Calculations on InTaO4 (F-43m) with MS-PBEl yield a volume per atom of 30.0 Å³/atom. In the lab, InTaO4 (P2/c) shows a volume of 11.98 Å³/atom (diffraction). Calculations on CsKSn2O3 (C2) with AK13 yield a directionally averaged hole effective mass (harmonic mean) of 0.554 m₀. Calculations on Ta4V3 (P6/mmm) with r2SCAN yield an electronic density of states near the Fermi level (within about 0.4 eV) of 0.963 states/eV per atom. Calculations on B2AsP (P3m1) (2 + 2 superlattice) with r2SCAN yield a lattice thermal conductivity at 300 K, averaged over x, y and z of 314.8 W/(m K), a lattice thermal conductivity κ_⊥ (normal to c) at 300 K of 405.1 W/(m K), a lattice thermal conductivity in the c direction at 300 K of 134.2 W/(m K) and a directionally averaged lattice thermal conductivity at 300 K without isotope scattering of 336.8 W/(m K). Calculations on Nb10ReNi (I4/mmm) with r2SCAN (remark: without LO-TO splitting) yield an ω_max(Γ) of 244 1/cm. Calculations on Rb2HOBr (P21/m) (+0.5% uniaxial deformation along [001]) with rMS-RPBEl yield a volume per atom of 30.8 Å³/atom. With PBEsol, we obtain for ZnY2 (P4/mmm) an electronic density of states near the Fermi level (within about 0.2 eV) of 1.184 states/eV per atom, a polycrystalline shear modulus in the Voigt-Reuss-Hill approximation of 29.48 GPa, an E_VRH of 74.69 GPa, a single-crystal elastic constant C11 of 87.68 GPa, a single-crystal elastic constant C12 of 35.81 GPa and a single-crystal elastic constant C13 of 40.67 GPa. Calculations on In3Al2P2As3 (R3m) with HSE06 yield a formation enthalpy of -0.44 eV atom⁻¹. With LDA, we obtain for TaRh (P21/m) (remark: doubtful: it includes the strain energy of another functional's geometry) a formation enthalpy of -0.47 eV atom⁻¹. With r²SCAN+D3(BJ), we obtain for TiPt2Se6 (P-3m1) (under 6 GPa pressure) (remark: without LO-TO splitting) an ω_max(Γ) of 315 1/cm. Calculations on Pd2Sn3 (P-3m1) with PBEsol yield an incompressibility of 95 GPa. With PBEsol, we obtain for ZrNbP (I4/mmm) a minimum optical phonon frequency ω_min at the Γ point (imaginary modes negative) of 135.8 1/cm.